| formula | space group | theory | volume [Å³/atom] | expt. |
|---|---|---|---|---|
| Ni₅Rh₄Ru | P3m1 | GGA-PBEsol | 12.2 | - |
| Mo₂Nb₄Si₃Ge | Immm | GGA-PBEsol | 15.3 | - |
| PdK₂S₂ | Immm | r2SCAN meta-GGA | 24.2 | - |
| DySH | P6̄m2 | SCAN+rVV10 | 14.8 | - |
| WMoRuCu | Pmm2 | OFR2 | 14.0 | - |
| CrTi₇ | I4/mmm | MACE-MPA-0 (machine-learned potential) | 16.2 | - |
| Fe₃C | R3̄c | PET-OMat-S (machine-learned potential) | 10.1 | Fe3C (Pnma): volume 9.68 Å³/atom (180 K, diffraction) |
| Nb₂MnO₆ | P4₂/mnm | GGA-PBEsol | 11.5 | Nb2MnO6 (Pbcn): volume 11.73 Å³/atom (diffraction) |